Computed values

1. SnAl2Se (No. 122), +3% (110) biaxial strain, out-of-plane dimension fixed: PBEsol (remark: without LO-TO splitting) top zone-centre optical mode 320 1/cm
2. TaVSi (No. 129), at the lattice parameters of HfTaSi: LDA calculated electronic band gap 0.00 eV
3. MnVCo6Si4 (C2/m), on the lattice of MnVCo6Ga4: BLYP D(E) averaged from about 0.4 eV below to about 0.4 eV above E_F 0.739 states/eV per atom, spin polarization around the Fermi energy 4.22 %, highest spin magnetic moment among all atomic sites 3.127 μB
4. Bi4As2Se3 (P-3m1): HSE06+D3 calculated E_g (direct) 0.748 eV
5. ZnAl2S4 (P-42m): r2SCAN mean clamped-ion dielectric constant 4.785, mean long-wavelength refractive index 2.188, birefringence Δn (n_e − n_o) 0.008
6. PbCu2BeSe4 (No. 121): WC (remark: doubtful: it includes the strain energy of another functional's geometry) ΔH_f -0.32 eV atom⁻¹
7. Sc2Sn2S5 (No. 164): rVV10 c33 59.34 GPa, c44 12.36 GPa, Hill-averaged Poisson ratio 0.306
8. BiLuO2I2 (No. 99): rVV10 hole eff. mass (directional harmonic avg.) 0.654 m_e, VRH shear modulus G 21.80 GPa, E_VRH 54.95 GPa, c11 114.4 GPa, c12 36.92 GPa
9. Ga2InPdLa (No. 22): PBEsol D(E) averaged from about 0.4 eV below to about 0.4 eV above E_F 0.472 states/eV per atom
10. AuTa8 (No. 139): EAM (force field) softest optical mode frequency at q = 0 (negative if unstable) 59.51 1/cm
11. Sc2AlF9 (P-3m1), -0.8% biaxial strain in the (0001) plane: r2SCAN softest optical mode frequency at q = 0 (negative if unstable) 44.79 1/cm, mean clamped-ion dielectric constant 2.047, mean long-wavelength refractive index 1.431, birefringence Δn (n_e − n_o) 0.008
12. CuAu-ordered copper indium disulfide (No. 115), (110)-plane biaxial strain: -1.5%: PBEsol (remark: without LO-TO splitting) top zone-centre optical mode 308 1/cm; vs experimental value: unstrained CuInS2 (I-42d): highest zone-centre phonon 328 cm⁻¹ (infrared spectroscopy)
13. CuRb2Cs3Sb2 (No. 166), +1.5% [0001]/[11-20] shear strain: HSE06 calculated E_g (direct) 1.884 eV
14. Cu2BaP2 (No. 139): optB88-vdW ΔH_f -0.59 eV atom⁻¹
15. ZnHg2Mg2S5 (No. 160): PBEsol ΔH_f -0.79 eV atom⁻¹
16. barium cadmium tantalate (No. 164): PET-MAD-S 1.6+D3(BJ) (machine-learned potential) atomic volume 14.4 Å3/atom
17. MgGe2 (No. 166): LDA calculated electronic band gap 0.00 eV
18. Hf2Te (No. 139): PBEsol electron-phonon resistivity at 300 K 31.0 μΩ cm
19. ZnSe (P63/mmc): PBEsol (remark: without LO-TO splitting) top zone-centre optical mode 192 1/cm; vs experimental value: ZnSe (zincblende, F-43m): highest zone-centre phonon 207 cm⁻¹ (Raman scattering)
20. NiPtIr2 (No. 119): HSE06 (remark: without LO-TO splitting) top zone-centre optical mode 237 1/cm
21. Pd2LaMgLi (No. 119), +1.6% uniaxial deformation along [100]: PET-OMAD-S (machine-learned potential) atomic volume 19.8 Å3/atom
22. ZrCo3B (Pm-3m): HSE06 calculated electronic band gap 0.00 eV
23. AgYSi (No. 189): r2SCAN D(E) averaged from about 0.2 eV below to about 0.2 eV above E_F 0.127 states/eV per atom
24. GaTi2B3 (No. 44): r2SCAN (remark: doubtful: the cell and its end members may not have kept one structure) mixing energy relative to TiB2 and TiGa2 in the P6/mmm structure 316.0 meV per atom